According to MS-B86bl, LiCuIn2Se4 (I-42m) has a calculated largest E_g near the Fermi energy of 0.553 eV and a calculated highest occupied to lowest unoccupied eigenvalue gap of 0.553 eV. Experiment gives LiCuIn2Se4 (alloy, I-42d) a band gap of 1.5 eV.

According to r²SCAN+rVV10, TaTi5Fe2 (P-4m2) (remark: doubtful: the cell and its end members may not have kept one structure) has an alloy formation enthalpy from the Pm-3n parent compounds Ta3Fe and Ti3Fe of -4.696 meV per atom.

At the DFT (r2SCAN) level, Pb3Hg3SeTe4S (Cm) shows an E_f of -0.26 eV/atom.

At the r²SCAN+D3(BJ)-ATM level, AgZnGa (P3m1) shows an E_f of 0.04 eV/atom.

At the PET-OMat-S (machine-learned potential) level, a platinum dopant on a nickel site (8-fold site) in YbNi5 (P6/mmm) (1 out of 30) shows an energy of substitution of -0.74 eV.

According to DFT (PBEsol), a silicon dopant on a phosphorus site (site 2 of 2) in Al7P6Sb (R3) (1 out of 24) has a calculated largest E_g near the Fermi energy of 0.953 eV and a calculated highest occupied to lowest unoccupied eigenvalue gap of 0.000 eV.

At the DFT (PBEsol) level, a (100) film of MoCo2Pt (~7 Å thick, outermost Co replaced by Rh) shows a net spin moment of 0.25 μB per atom.

According to MGGAC, the (001) surface of CoGe (Pnma) (12.1 Å film) has an electronic density of states near the Fermi level (within about 0.2 eV) of 0.719 states/eV per atom.